Benchmark for Sr3CrN3 (P63/m)

Lattice constant a: calculated: DFT (r2SCAN) 7.788 Å; DFT (PBE) 7.822 Å | expt.: 7.724 Å (single crystal, single-crystal X-ray diffraction)
Lattice constant c: calculated: DFT (r2SCAN) 5.225 Å; DFT (PBE) 5.244 Å | expt.: 5.249 Å (single crystal, single-crystal X-ray diffraction)